When molybdenum ditelluride (space group P63mc) is calculated with r2SCAN+rVV10 (remark: without LO-TO splitting), the highest-frequency Γ mode without LO–TO splitting is 294 cm^-1. When MoTe2 (P63/mmc) is measured, the highest zone-centre phonon is 290 cm⁻¹ (micro-Raman). When ZnMg4O5 (space group Immm) (-2% biaxial strain parallel to (010)) is calculated with PET-OMat-S (machine-learned potential), the direction-averaged lattice contribution to the thermal conductivity at 300 K is 15.91 W/(m·K) and the average lattice thermal conductivity of the isotopically pure crystal at 300 K is 16.53 W/(m·K). We ran SevenNet-0 (machine-learned potential) on IrAg2CuAl4 (space group P3m1) and found that its formation energy from the elements is -0.31 eV/atom. We ran PBEsol on In3Al5Cu2Ag2 (space group Fmm2) and found that its bulk elastic modulus is 81 GPa.